Mo₇CrN₈ (P3m1, trigonal) by rSCAN => electronic density of states near the Fermi level (within about 0.4 eV) 0.396 states/eV per atom
CoFe (P6̄m2, hexagonal), (0001) plane strained biaxially by -1% by SevenNet-l3i5 (machine-learned potential) => cell volume per atom 10.9 Å³ per atom; vs experimental value: unstrained CoFe (Pm-3m): volume 11.66 Å³/atom (diffraction)
Al₃As₂Sb (P3m1, trigonal), (112̄0) plane strained biaxially by -3% by PBE0@PBE => calculated E_g^dir 1.919 eV
In12P6As3BiSb2 (P1) by DFT (r2SCAN) (remark: doubtful: it includes the strain energy of another functional's geometry) => formation energy from the elements -0.28 eV atom⁻¹